Calculated properties

crystal & symmetry & system & experimental value & functional & remark & result \\
\hline
trigonal Se & P3221 & -1.2% biaxial strain in the (0001) plane & - & PBE+D3(BJ) & - & lowest q = 0 optical phonon frequency ν$_{opt}$ (minus sign if imaginary) 128.3 cm^-1 \\
tetragonal Li$_6$PAs & P4/mmm & - & - & PET-OMAD-S (machine-learned potential) & - & C44 17.86 GPa \\
B20 cobalt monogermanide & - & - & - & vdW-DF & - & volume per atom 13 Å³/atom \\
orthorhombic PbSrHfSnO$_6$ & Pmmm & 12 GPa & - & vdW-DF-cx & - & calculated bandgap 3.4 eV \\
GeP & - & sheet, -0.5% biaxial strain in its plane & - & r2SCAN meta-GGA & - & hole eff. mass (directional harmonic avg.) 1.638 mₑ; strain energy 0.671 meV atom⁻¹; avg. in-plane σ$_{2D}$ (tension > 0) -0.557 N/m \\
tetragonal Ba$_2$TiNbO$_6$ (barium titanium niobium oxide) & P4/mmm & - & - & r2SCAN meta-GGA & - & crystal density 6.383 g/cm3; ⟨d$_{NN}$⟩ 2.182 Å; a-axis length 4.053 Å; cell length c 8.098 Å; average Ba-site bond length (12 nearest neighbors) 2.866 Å \\
tetragonal BaTiO3 & P4mm & at 2.5 GPa & - & PET-OMat-S (machine-learned potential) & - & lowest q = 0 optical phonon frequency ν$_{opt}$ (minus sign if imaginary) -138.5 cm^-1 \\
TiSiO4 & Cmmm & - & - & SevenNet-l3i5 (machine-learned potential) & - & bulk modulus B$_0$ 222 GPa \\
rhombohedral InGaSe$_2$ (indium gallium selenide) & R3m & - & - & PBE+D3(BJ) & - & hole eff. mass (directional harmonic avg.) 0.119 mₑ \\
monoclinic Sn$_2$SSe$_3$ & C2 & - & - & HSE06@PBE & - & calculated lowest direct band-gap energy E$_{dir}$ 2.035 eV \\
AuAg3 & Cmmm & - & - & AM05 & - & volume per atom 17 Å³/atom \\
LiScAs2O7 & C2 & +2.4% uniaxial strain along [100], other dimensions held & - & GGA-PBEsol & - & hole eff. mass (directional harmonic avg.) 3.617 mₑ; strain energy 2.370 meV atom⁻¹; longitudinal stress in uniaxial tension (+) or compression (−) 2.902 GPa \\
hexagonal B$_3$V$_3$N$_8$ & P-6 & [1-100] axis strained uniaxially by -4.5% & - & r2SCAN meta-GGA & - & strain energy 14.60 meV atom⁻¹; longitudinal stress in uniaxial tension (+) or compression (−) -10.09 GPa \\
hexagonal SrSnS$_3$ (strontium tin sulfide) & P6$_3$mc & - & - & GGA-PBE & - & formation energy per atom -0.9 eV atom⁻¹ \\
B2 RuZr & Pm-3m & in the unit cell of CuZr & - & PET-OMat-S (machine-learned potential) & - & Hill shear modulus 82.14 GPa; polycrystalline Young's modulus (Hill) 214.5 GPa; C11 348.5 GPa; C12 101.9 GPa; C44 62.24 GPa; ν$_H$ 0.306 \\
Ba2PCl & R-3m & - & - & PBE+D3(BJ) & doubtful & average electronic part of the relative permittivity 5.688; orientationally averaged refractive index in the long-wavelength limit 2.385 \\
cubic silver iodide (AgI) & F-43m & (001) plane strained biaxially by +1.5% & unstrained AgI (zincblende, F-43m): band gap = 2.8 eV & GW (G₀W₀@PBE) & - & calculated lowest direct band-gap energy E$_{dir}$ 2.297 eV \\
21R-silicon carbide & - & [1-100] axis strained uniaxially by -1% & - & GGA-PBEsol & - & average lateral strain 0.157 % \\
Ga3AlO6 & R3 & +2% biaxial strain in the (0001) plane & - & MACE-MPA-0 (machine-learned potential) & - & volume per atom 10 Å³/atom \\
GeSiN2O & Cm & - & - & HSE06@PBE & - & calculated bandgap 4.9 eV \\
monoclinic Ta$_4$VC$_5$ (tantalum vanadium carbide) & C2/m & 6 GPa & - & GGA-PBE & - & DOS within ~0.2 eV of E$_F$ 0.361 states/eV per atom \\
hexagonal Sc-Mn-Sn compound ScMn$_6$Sn$_6$ & P6/mmm & NM calculation & - & optB86b-vdW & - & calculated bandgap 0.0 eV \\
Mn6IrAu & P-6m2 & - & - & r2SCAN meta-GGA & doubtful & DOS within ~0.2 eV of E$_F$ 0.491 states/eV per atom \\
hexagonal Ca$_2$STe & P-6m2 & - & - & MACE-MPA-0 (machine-learned potential) & - & volume per atom 35 Å³/atom \\
rhombohedral titanium ditelluride (TiTe$_2$) & R3m & - & TiTe2 (P-3m1): volume = 26.76 Å³/atom (diffraction) & rev-vdW-DF2 & - & volume per atom 27 Å³/atom \\
InSbSeTe$_2$ & - & freestanding sheet & - & GGA-PBE & - & ⟨d$_{NN}$⟩ 2.885 Å; distance between the outermost atomic planes 6.936 Å; a-axis length 4.195 Å; lattice parameter b 7.352 Å; average In-site bond length (6 nearest neighbors) 2.929 Å \\
RbSr2AsBr2 & P-6m2 & - & - & r2SCAN meta-GGA & - & hole eff. mass (directional harmonic avg.) 0.869 mₑ; Hill shear modulus 14.09 GPa; polycrystalline Young's modulus (Hill) 35.60 GPa; C11 45.36 GPa; C12 19.93 GPa \\
orthorhombic LiC (lithium carbide) & Immm & (001) plane strained biaxially by -1.2% & - & HSE06@PBE & - & calculated bandgap 4.4 eV \\
rhombohedral In$_3$GaAs$_4$ (indium gallium arsenide) & R3m & - & - & r2SCAN meta-GGA & - & volume per atom 27 Å³/atom \\
defect chalcopyrite cadmium gallium telluride & I-4 & - & - & GGA-PBE & doubtful & static dielectric constant ε$_0$ 13 \\
cubic Sr$_2$TiSnO$_6$ (strontium titanium tin oxide) & Fm-3m & (110) plane strained biaxially by -0.5% & - & PET-MAD-S 1.6+D3(BJ) (machine-learned potential) & - & volume per atom 12 Å³/atom \\
ZrHfGeN & R3m & -3% uniaxial strain along [0001] & - & GGA-PBEsol & - & a-axis length 3.281 Å; cell length c 19.57 Å; crystal density 9.731 g/cm3; ⟨d$_{NN}$⟩ 2.370 Å; d$_{min}$(N–first shell) 2.208 Å; maximum first-shell N–neighbour separation r$_{max}$ 2.274 Å \\